Computed values

ZnCdSSe (space group Cm), +1% biaxial strain in the (001) plane, other dimensions held by HSE06 -> calculated bandgap 2.1 eV; vs experiment: Cd0.5Zn0.5S0.5Se0.5 (wurtzite, P63mc): band gap 2.45 eV (film, 300 K, optical transmission)
InGa3P3As (space group R3m), -1.5% biaxial strain in the (0001) plane by GW (G0W0@HSE06) -> calculated minimum direct energy gap 1.471 eV
HfPbSe3Te (space group P3m1, #156), +2.4% biaxial strain in the (0001) plane, other dimensions held by rVV10 -> DOS within ~0.2 eV of EF 0.317 states/eV per atom, strain energy per atom 9.961 meV atom⁻¹, average in-plane stress (tensile positive) 2.218 GPa
SrLaO4 (space group Cm, #8), +2.25% biaxial strain in the (100) plane, other dimensions held by SOGGA -> strain energy per atom 6.766 meV atom⁻¹, average in-plane stress (tensile positive) 3.179 GPa
Be2Ge2PAs3 (space group C2, #5) by SCAN+rVV10 -> effective mass of electrons 0.32 m₀
LaTeF (space group P63/mmc), on the lattice of LaSeF by r2SCAN -> mean NN distance 2.690 angstrom, avg. NN distance at the Te site (12 neighbors) 3.193 angstrom
Ga2SiO5 (space group Cmcm, #63) by HISS -> calculated bandgap 6.4 eV
Mg3ZnO4 (space group Pmmm, #47), -3% uniaxial strain along [010] by PET-OMAD-S+D3(BJ) (machine-learned potential) -> average volume per atom 9 Å³/atom